DFT results

HSE06@PBE predicts that Ba3Zn3P2TeO14 (space group P321) has a theoretical widest gap near the Fermi level of 4.685 eV and a theoretical gap between filled and empty levels of 4.685 eV. GGA-PBE gives Ga3Al5N8 (space group P3m1) a theoretical widest gap near the Fermi level of 3.014 eV and a theoretical gap between filled and empty levels of 3.014 eV. GGA-PBEsol predicts that a two-dimensional structure of MoTe<sub>2</sub> has a theoretical widest gap near the Fermi level of 1.206 eV and a theoretical gap between filled and empty levels of 1.206 eV. PBE0@PBE gives ZnN<sub>4</sub>H<sub>8</sub>Br<sub>2</sub> (space group C2/m, monoclinic) a theoretical widest gap near the Fermi level of 6.524 eV and a theoretical gap between filled and empty levels of 6.524 eV. GGA-PBEsol gives K2NaCl3 (space group P-3m1) (under +1.5% of biaxial strain in the (0001) plane ({111} on the underlying cubic axes)) a theoretical widest gap near the Fermi level of 4.914 eV and a theoretical gap between filled and empty levels of 4.914 eV. r²SCAN+rVV10 gives Mo<sub>4</sub>S<sub>3</sub>Se<sub>4</sub>Te (space group Pm, monoclinic) a theoretical widest gap near the Fermi level of 0.755 eV and a theoretical gap between filled and empty levels of 0.755 eV. PBE0 gives a neutral N interstitial in YSc3AlN5 (space group Cm) (30-atom cell) (remark: doubtful: the run may have ended in a false, metastable or unconverged electronic or spin state) a theoretical widest gap near the Fermi level of 0.243 eV, a theoretical gap between filled and empty levels of 0.000 eV, a net spin moment of the cell of 0.500 μB and a largest spin moment on one atom of 0.123 μB. GGA-PBEsol predicts that a substitutional Ti impurity at the Al site (next to 3 C and 2 O) in Al<sub>2</sub>CO (space group P-6m2, hexagonal) (1/16 substitution) has a theoretical widest gap near the Fermi level of 1.613 eV and a theoretical gap between filled and empty levels of 0.000 eV. PBE+D3(BJ) predicts that a substitutional Se impurity at the Cl site in CdCl2-type NiCl<sub>2</sub> (7.14% Se doping, -4.5% biaxial strain in the (0001) plane) has a theoretical widest gap near the Fermi level of 0.425 eV and a theoretical gap between filled and empty levels of 0.000 eV. Measurements on undoped NiCl2 (R-3m) find a band gap of 4.7 eV. HSE06@PBE gives a substitutional Te impurity at the Cl site in MgCl<sub>2</sub> (space group P4<sub>2</sub>/mnm, tetragonal) (doped at 1 in 16, biaxially strained by -1% in the (001) plane) a theoretical widest gap near the Fermi level of 2.443 eV, a theoretical gap between filled and empty levels of 1.893 eV, a net spin moment of the cell of 1 μB and a largest spin moment on one atom of 0.373 μB. As measured, undoped MgCl2 (R-3m) has a band gap of 9.2 eV. HSE06@PBE predicts that a substitutional S impurity at the O site (next to 1 Al) in In<sub>2</sub>GaAlO<sub>6</sub> (space group P-6m2, hexagonal) (1/24 substitution) has a theoretical widest gap near the Fermi level of 3.013 eV and a theoretical gap between filled and empty levels of 3.013 eV. HSE06@PBE gives 4H-ZnS (space group P63mc) (under -1.5% of biaxial strain in the (0001) plane) a theoretical widest gap near the Fermi level of 3.471 eV and a theoretical gap between filled and empty levels of 3.471 eV. As measured, unstrained ZnS (4H, P63mc) has a band gap of 3.85 eV. LDA predicts that Ge substituting for P (site 2 of 2) in Al2AsP (space group P3m1) (1 in 8) has a theoretical widest gap near the Fermi level of 1.322 eV and a theoretical gap between filled and empty levels of 0.000 eV. PBE0 gives CeO2 (space group I41/amd) a theoretical widest gap near the Fermi level of 4.340 eV and a theoretical gap between filled and empty levels of 4.340 eV. Experiment gives CeO2 (fluorite, Fm-3m) a band gap of 3.23 eV (diffuse reflectance). GGA-PBEsol gives a neutral Sc self-interstitial in ScInO<sub>3</sub> (space group P6<sub>3</sub>/mmc, hexagonal) (30 atoms/cell) a theoretical widest gap near the Fermi level of 1.150 eV and a theoretical gap between filled and empty levels of 0.000 eV. PBE0 predicts that a neutral As vacancy (next to 2 Al, 1 Ga and 1 In) in InGaAl4As6 (space group P2) (24-atom cell) has a theoretical widest gap near the Fermi level of 0.756 eV and a theoretical gap between filled and empty levels of 0.000 eV.